First-principles data

r2SCAN predicts that cobalt incorporated on the palladium sublattice in MnP-type PdSi (Pnma, #62) (1 in 16) has a substitution energy of 0.30 eV.
HISS predicts that a (0 1 0) slab of Pd-Sn compound Pd5Sn2 (Ibam, #72) (12.5 Å film) (remark: doubtful) has a near-Fermi-level density of states (DOS, window half-width ≈ 0.2 eV) of 0.350 states/eV per atom.
SG4 gives the Sr-Cu-Bi compound SrCuBi (P-6m2, #187) a near-Fermi-level density of states (DOS, window half-width ≈ 0.4 eV) of 0.290 states/eV per atom.
N12-SX gives a SnAgBaNaSe4(1 0 0) slab (I-4, #82) (11.1 Å film) an electron affinity of 3.67 eV.
HISS gives the Pd-Al compound PdAl2 (Fm-3m, #225) a near-Fermi-level density of states (DOS, window half-width ≈ 0.4 eV) of 0.329 states/eV per atom.
r2SCAN gives a (1 0 0) slab of Ti-V-Al compound TiVAl2 (I4/mmm, #139) (9.6 Å film) a near-Fermi-level density of states (DOS, window half-width ≈ 0.2 eV) of 0.734 states/eV per atom.
HSE06 gives Lu2Si2O7 (P41212, #92) an a-axis length of 6.571 angstrom and a unit cell dimension c of 11.98 angstrom. In the lab, Lu2Si2O7 (P41212) shows a = 6.562, c = 11.954 Å (293 K, diffraction).
r2SCAN gives Ni8SnAs2 (P-1) a formation enthalpy of -0.16 eV atom⁻¹.
HISS gives Rh5NiAl6 (Immm) a near-Fermi-level density of states (DOS, window half-width ≈ 0.4 eV) of 0.268 states/eV per atom.
r2SCAN gives the Fe-Pt-Ni compound Fe3Pt4Ni2 (C2/m, #12) a near-Fermi-level density of states (DOS, window half-width ≈ 0.2 eV) of 0.600 states/eV per atom, a spin polarization around the Fermi energy of -56.96 % and a maximum spin magnetic moment on a single atom of 3.383 μ_B.
TPSS predicts that vanadium incorporated on the tungsten sublattice (next to 6 S) in W3NbS6Se2 (Imm2, #44) (1 in 6) (remark: doubtful: it includes the strain energy of another functional's geometry) has a substitution energy of -0.15 eV.
PBEsol+DMFT predicts that a (1 1 0) slab of Fe5Al4Si (iron aluminum silicide) (P4/mmm, #123) (6.0 Å film) has a largest local d moment surviving at long times in the paramagnet of 1.456 μ_B, a largest unscreened (instantaneous) d-shell local moment of 2.077 μ_B and a quasiparticle mass renormalization of 2.651.